Within PBEsol, CaGeF6 (space group R-3) (remark: doubtful: two programs disagree under PBEsol) is found to have a volume of 15 Å³/atom.

Within r2SCAN, rhombohedral InSc3Cd2O8 (space group R-3m, no. 166) is found to have a static dielectric constant of 14.

Within WC, BaPt5 (space group P6/mmm) is found to have a volume of 19 Å³/atom.

trigonal Cd2MgS3 (space group P3m1, no. 156) (-3% biaxial strain in the (0001) plane, other dimensions held) was studied in r2SCAN (remark: without LO-TO splitting), where its highest zone-center phonon equals 406 cm-1.

Within PET-OMat-S (machine-learned potential), tetragonal Cs2AsBr5 (space group I4mm, no. 107) is found to have a formation energy of -1.3 eV/atom.

tetragonal Li2W3 (space group I4/mmm, no. 139) was studied in HSE06, where its volume equals 16 Å³/atom.

monoclinic BiAg3Te4 (space group C2/m, no. 12) was studied in r2SCAN, where its mean distance from the Te site to its 6 nearest neighbours equals 3.049 Å.

Within HSE06, MoAs (space group P-6m2) is found to have a density of states within about 0.4 eV of the Fermi level of 0.346 states/eV per atom.

Within vdW-DF-cx, orthorhombic Ag3Sb (space group Pmmn, no. 59) (+2.25% biaxial strain in the (010) plane) (remark: without LO-TO splitting) is found to have a highest zone-center phonon of 156 cm-1.

Within AM05, B4AsP3 (space group P-43m) is found to have a bulk modulus of 161 GPa.

monoclinic Mg2Pb4S3Se3 (space group C2/m, no. 12) was studied in MACE-MPA-0 (machine-learned potential), where its bulk modulus equals 48 GPa.

Within r2SCAN+rVV10, 2H-MoTe2 (space group P6_3/mmc, no. 194) (+1.5% uniaxial strain along [1-100]) is found to have a volume of 26 Å³/atom. Experiment gives unstrained MoTe2 (P63/mmc) a volume of 24.96 Å³/atom (diffraction).

Within r2SCAN, orthorhombic AlZnTi (space group Immm, no. 71) is found to have a formation energy of -0.4 eV/atom.

Within HSE06, cubic PtGe2 (space group Fm-3m, no. 225) is found to have a lowest optical phonon at the zone centre (negative if imaginary) of 166.9 cm⁻¹.

Within PBEsol, tetragonal Cd3Mg (space group I4/mmm, no. 139) is found to have a resistivity times mean free path, ρλ (along c) of 7.927 10⁻¹⁶ Ω m².

tetragonal NbZrGe2Sb2 (space group P4mm, no. 99) was studied in r2SCAN+D3(BJ), where its density of states within about 0.2 eV of the Fermi level equals 0.275 states/eV per atom.

tetragonal BeMgGe2P4 (space group I-4, no. 82) (on the lattice of MgBeSi2P4) was studied in DD-PBE0, where its calculated smallest direct gap equals 1.759 eV.

trigonal Ti6N (space group P-31m, no. 162) was studied in r2SCAN, where its density of states within about 0.2 eV of the Fermi level equals 0.725 states/eV per atom.

tetragonal Ag3ScSr2 (space group P4/mmm, no. 123) was studied in mBEEF, where its density of states within about 0.2 eV of the Fermi level equals 0.776 states/eV per atom.

Within rVV10, monoclinic Zr3S5Se (space group Cm, no. 8) (remark: without LO-TO splitting) is found to have a highest zone-center phonon of 315 cm-1.

MgIn2S4 (space group P-42m) (on the lattice of MgIn2Se4) was studied in BLYP, where its lowest optical phonon at the zone centre (negative if imaginary) equals 70.34 cm⁻¹.

tetragonal GaSc2N3 (space group I4/mmm, no. 139) (+2% biaxial strain in the (001) plane, other dimensions held) was studied in GLLB-SC, where its calculated band gap equals 2.0 eV.

cubic Ga3AlPt4Ge4 (space group P-43m, no. 215) was studied in mBEEF, where its density of states within about 0.4 eV of the Fermi level equals 0.296 states/eV per atom.

Within PBE0-1/3+SOC, tetragonal PbRa2BaF8 (space group P4/mmm, no. 123) is found to have a bulk modulus of 60 GPa.